{"compound": "Au2NiMg8", "space_group": "C2/m, no. 12", "method": "r²SCAN", "CIE L*": 90, "CIELAB a* (+ red, − green)": -3, "b* coordinate in CIELAB colour space": 2, "chroma in the CIE L*a*b* colour space": 4}
{"compound": "SeF", "space_group": "P1, no. 1", "method": "r2SCAN+rVV10", "mean atomic volume [Å3/atom]": 20.4}
{"compound": "GaPO2S2", "space_group": "P1, no. 1", "method": "r²SCAN", "⟨V_Bader⟩(Ga) [Å3]": 10.9, "⟨V_Bader⟩(P) [Å3]": 6.1, "⟨V_Bader⟩(O) [Å3]": 17.8, "⟨V_Bader⟩(S) [Å3]": 30.2}
{"compound": "RhAuSe4", "space_group": "C2/m, no. 12", "method": "r²SCAN", "reflectance at a wavelength of 450 nm [%]": 53, "reflectance at a wavelength of 550 nm [%]": 57, "reflectance at a wavelength of 633 nm [%]": 57, "reflectance at a wavelength of 650 nm [%]": 57}
{"compound": "ZnSnF4", "space_group": "C2/c", "method": "r²SCAN", "E_f [eV atom⁻¹]": -2.44}
{"compound": "GaNi4La2As3", "space_group": "P-4m2, no. 115", "method": "r²SCAN", "shortest Ni–As bond length [Å]": 2.41, "shortest Ni–Ga bond length [Å]": 2.41, "shortest La–As bond length [Å]": 3.16}
{"compound": "C5H8N2S", "space_group": "Cmcm, no. 63", "lab value": "volume = 10.11 Å³/atom (296 K, diffraction)", "method": "r2SCAN+rVV10", "mean atomic volume [Å3/atom]": 9.4}
{"compound": "YLuO3", "space_group": "Pnma, no. 62", "method": "r²SCAN", "shortest Lu–O bond length [Å]": 2.17, "shortest Y–O bond length [Å]": 2.23}
{"compound": "SnPdCuS4", "space_group": "Imma, no. 74", "method": "HSE", "calculated band gap Eg [eV]": 0.00}
{"compound": "Ca2Ag2Ge", "space_group": "C2/c", "method": "r²SCAN", "PDOS(EF) of calcium 3d orbitals per eV per atom of Ca": 0.18, "PDOS(EF) of silver 4d orbitals per eV per atom of Ag": 0.018, "PDOS(EF) of germanium 4s orbitals per eV per atom of Ge": 0.026, "PDOS(EF) of germanium 4p orbitals per eV per atom of Ge": 0.19}
{"compound": "Al3NiHf2", "space_group": "R-3m, no. 166", "method": "r²SCAN", "electronic density of states N(EF) with SO coupling [per eV per atom]": 0.32, "spin-orbit-corrected cohesive energy E_coh [eV atom⁻¹]": 5.15}
{"compound": "Au5Mg3", "space_group": "P4/mmm, no. 123", "method": "r²SCAN", "calculated band gap Eg [eV]": 0.00}
{"compound": "CaSc3Zr2N6", "space_group": "C2/m", "method": "r²SCAN", "free-carrier plasma energy without interband screening [eV]": 3.95, "minimum Drude plasma frequency over polarization directions [eV]": 3.42, "lowest bulk plasmon energy [eV]": 1.48, "optical transparency window width ΔE above the plasmon [eV]": 0.77, "opaque-surface solar absorptance α_sol [%]": 62, "VLT (10 nm film) [%]": 77}
{"compound": "PtIrMg4La2", "space_group": "Amm2, no. 38", "method": "r²SCAN", "absorption cross section per unit volume of a small sphere in water from 400 to 700 nm [μm²/μm³]": 18, "absorption cross section per unit volume of a small sphere in water from 700 to 1350 nm [μm²/μm³]": 6.2}
{"compound": "SnPd2BaSb", "space_group": "P21/m, no. 11", "method": "r²SCAN", "mean atomic volume [Å3/atom]": 24.4}
{"compound": "PtLa5Ge2", "space_group": "Pbam, no. 55", "method": "r²SCAN", "⟨V_Bader⟩(La) [Å3]": 25.8, "⟨V_Bader⟩(Pt) [Å3]": 36.1, "⟨V_Bader⟩(Ge) [Å3]": 36.3}